Calculated properties

Compound, Symmetry, Case, Method, Remark, Result, experiment
YScGaN3, P3m1, on the lattice of YScInN3, HSE, -, calculated band gap 1.9 eV, -
trigonal Mn4FeGe3, "P-31m, trigonal", -, GGA-PBE, -, net magnetic moment 1.6 μB per atom, "Mn0.8Fe0.2Ge0.6 (alloy, P63/mcm): saturation moment per atom = 1.312 μB (Sucksmith balance)"
cubic perovskite rubidium copper trifluoride, -, -, LDA (VWN), -, calculated band gap 0.0 eV, -
tetragonal cadmium monoxide, "P4/nmm, tetragonal", -, DFT-LDA, doubtful, density of states within about 0.2 eV of the Fermi level 0.132 states/eV per atom, -